Calculated properties

We ran PBE+D3 on B1 lutetium(III) nitride and found that its lattice constant a is 4.723 Å. Experiment gives it a = 4.753 Å (NaCl type). When iridarsenite (IrAs2) (P21/c) is calculated with revTPSS, the lattice constant a is 6.056 Å, the lattice constant b is 6.085 Å, the lattice constant c is 6.172 Å and the cell angle β is 113.41 degrees. In the lab, IrAs2 (P21/c) shows a = 6.055, b = 6.072, c = 6.159 Å (powder, on the paper's own axes). When AgPd(IO3)3 (P-1) is calculated with RPBE (remark: it relaxed far from the starting structure), the lattice constant a is 7.977 Å, the lattice constant b is 9.388 Å, the lattice constant c is 8.974 Å, the cell angle α is 63.15 degrees, the cell angle β is 80.05 degrees and the cell angle γ is 87.48 degrees. When the Ce-In compound CeIn3 (Pm-3m) is calculated with vdW-DF3-opt2, the lattice constant a is 4.668 Å. Experiment gives CeIn3 (Pm-3m) a = 4.691 Å (diffraction). We ran DFT-r2SCAN on monoclinic Ni3Ta and found that its lattice constant a is 4.497 Å, its lattice constant b is 5.070 Å, its lattice constant c is 8.554 Å and its cell angle β is 100.85 degrees. As measured, Ni3Ta (P21/m) has a = 4.532, b = 5.125, c = 8.632 Å (quoted cell, on the paper's own axes). We ran DFT-HSE06 on rutile (titanium(IV) oxide) and found that its lattice constant a is 4.581 Å and its lattice constant c is 2.944 Å. When it is measured, a = 4.593, c = 2.961 Å (rutile). We ran HSE06+D3 on BaMn2P2 (I4/mmm) and found that its lattice constant a is 4.031 Å and its lattice constant c is 12.881 Å. When it is measured, a = 4.038, c = 13.065 Å (ThCr2Si2-type tetragonal, 300 K, powder XRD). We ran optB88-vdW on columbite calcium metaniobate and found that its lattice constant a is 15.025 Å, its lattice constant b is 5.810 Å and its lattice constant c is 5.237 Å. As measured, it has a = 14.94, b = 5.73, c = 5.22 Å (single crystal, single-crystal X-ray photographs, on the paper's own axes). When CsCl-type thallium monobromide is calculated with DFT-HSE06, the lattice constant a is 4.033 Å. Experimentally, it has a = 3.98 Å (CsCl type). When tetragonal spinel manganomanganic oxide is calculated with DFT-r2SCAN, the lattice constant a is 5.760 Å and the lattice constant c is 9.419 Å. In the lab, it shows a = 8.14 Å (α, hausmannite, tetragonal, large F-centred cell, approximate, X-ray diffraction). We ran vdW-DF2 on double perovskite barium magnesium tungstate and found that its lattice constant a is 8.300 Å. When Ba2MgWO6 (Fm-3m) is measured, a = 8.112 Å (single crystal, 300 K, single-crystal X-ray diffraction). We ran SCAN on Li4GeS4 (Pnma) and found that its lattice constant a is 14.024 Å, its lattice constant b is 7.726 Å and its lattice constant c is 6.157 Å. Experimentally, it has a = 14.034, b = 7.755, c = 6.15 Å (diffraction, on the paper's own axes).